Calculated properties

When V2SiMoC4 (No. 156) (-1% biaxial strain in the (0001) plane) is calculated with PBEsol (remark: without LO-TO splitting), the highest optical phonon frequency at Γ is 760 cm-1.
We ran PET-OMAD-S (machine-learned potential) on MoTa2NbC4 (No. 47) (remark: without LO-TO splitting) and found that its highest optical phonon frequency at Γ is 692 cm-1.
When hexagonal tungsten monocarbide is calculated with LDA (remark: without LO-TO splitting), the highest optical phonon frequency at Γ is 632 cm-1.
We ran Stillinger-Weber (force field) on Cd2Hg3Se5 (R3m) (remark: without LO-TO splitting) and found that its highest optical phonon frequency at Γ is 249 cm-1.
When Zn2SnTe2Se2 (No. 3) (at 4 GPa) is calculated with r2SCAN (remark: without LO-TO splitting), the highest optical phonon frequency at Γ is 230 cm-1.
We ran PET-MAD-S 1.6+D3(BJ) (machine-learned potential) on LiNbRhTl (No. 216) (remark: without LO-TO splitting) and found that its highest optical phonon frequency at Γ is 354 cm-1.
We ran PBEsol on huanzalaite (magnesium wolframate) (remark: without LO-TO splitting) and found that its highest optical phonon frequency at Γ is 907 cm-1. Experiment gives it a highest zone-centre phonon of 916.8 cm⁻¹ (wolframite, highest Raman-active mode (Ag); infrared modes not listed, Raman spectroscopy).
When ZnSiN2 (I-42d) (+1% biaxial strain in the (110) plane) is calculated with HSE06 (remark: without LO-TO splitting), the highest optical phonon frequency at Γ is 890 cm-1.
When Cu2AlBSe4 (No. 82) (+1.5% uniaxial strain along [001]) is calculated with HSE06 (remark: without LO-TO splitting), the highest optical phonon frequency at Γ is 565 cm-1.
When GePb2Te3 (No. 164) is calculated with PBEsol (remark: without LO-TO splitting), the highest optical phonon frequency at Γ is 141 cm-1.
We ran PBEsol on Ru7Ir (No. 42) (remark: without LO-TO splitting) and found that its highest optical phonon frequency at Γ is 265 cm-1.
We ran PET-MAD-S 1.6 (machine-learned potential) on RbNa2H3 (No. 71) (+1.5% uniaxial strain along [001], other dimensions held) (remark: without LO-TO splitting) and found that its highest optical phonon frequency at Γ is 874 cm-1.
We ran r2SCAN on MoPt2Zn (No. 123) (remark: without LO-TO splitting) and found that its highest optical phonon frequency at Γ is 229 cm-1.
We ran r2SCAN on galena (lead monosulfide) (remark: without LO-TO splitting) and found that its highest optical phonon frequency at Γ is 42 cm-1. Measurements on it find a highest zone-centre phonon of 65 cm⁻¹ (at 300 K).
When cubic antiperovskite Ca3GeO is calculated with r2SCAN (remark: without LO-TO splitting), the highest optical phonon frequency at Γ is 347 cm-1.
When Y6Ge3Se2S (No. 12) (-0.75% biaxial strain in the (001) plane) is calculated with SevenNet-l3i5 (machine-learned potential) (remark: without LO-TO splitting), the highest optical phonon frequency at Γ is 197 cm-1.